Computed values

LaRhF$_6$ (#148) | HISS | calculated smallest direct gap 5.882 eV
AgAlTe2 (I-42d) | HSE06 | calculated smallest direct gap 2.053 eV; vs observed: band gap 2.27 eV (chalcopyrite, direct)
Sr$_2$Mg$_3$O$_5$ (#71), [001] axis strained uniaxially by -0.8% | LDA (VWN) | calculated smallest direct gap 1.857 eV
AlScN$_2$ (#12) | HISS | calculated smallest direct gap 3.011 eV
strontium telluride (#194), +2.4% [11$\bar{2}$0] uniaxial strain, lateral dimensions fixed | evGW0@r²SCAN | calculated smallest direct gap 3.674 eV; vs observed: unstrained SrTe (Fm-3m): smallest direct gap 3.6 eV (optical spectroscopy)
Al3GaInN5 (Imm2), on the lattice of Sc3GaInN5 | HSE06 | calculated smallest direct gap 2.283 eV
MgZnO$_2$ (#123), at a pressure of 10 GPa | DD-r²SCANH | calculated smallest direct gap 6.348 eV; vs observed: MgZnO2 (alloy, P63mc): band gap 4.5 eV (film)
stannite copper zinc germanium selenide, +2% biaxial strain parallel to (001), zero out-of-plane strain | TASK | calculated smallest direct gap 0.292 eV; vs observed: unstrained Cu2ZnGeSe4 (I-4): band gap 1.38 eV (powder, diffuse reflectance)
CaSc$_2$Se$_4$ (#97), using the CaAl$_2$Se$_4$ cell parameters | DD-r²SCANH | calculated smallest direct gap 2.281 eV
Ba$_2$SH$_2$ (#164) | AM05 | calculated smallest direct gap 2.432 eV
CsBaSb (#129) | r²SCAN0 | calculated smallest direct gap 2.349 eV
antimony selenide (#11) | LC-ωPBE (remark: doubtful) | calculated smallest direct gap 3.847 eV; vs observed: Sb2Se3 (Pnma): smallest direct gap 1.22 eV
TiSn$_3$S$_3$Se$_5$ (#156), [1$\bar{1}$00] axis strained uniaxially by +0.8% | optB88-vdW (remark: doubtful: the cells may differ in a second way, such as a distortion that only some of them made, so their differences needn't come from the stated change) | calculated smallest direct gap 0.392 eV
Ca$_3$SiO (#74), -2% biaxial strain parallel to (001) | HSE06 | calculated smallest direct gap 0.481 eV | E$_{strained}$ − E$_{unstrained}$ 7.960 meV/atom | half-trace of the in-plane stress tensor (compression negative) -3.149 GPa; vs observed: unstrained Ca3SiO (Imma): band gap 0.87 eV (powder, diffuse reflectance)
GaAl2P2As (I-4m2), +1.5% biaxial strain in the (001) plane | PBEsol+D3(BJ) | calculated smallest direct gap 1.416 eV
Mg2ZnSSe2 (P3m1) | M06-SX | calculated smallest direct gap 3.229 eV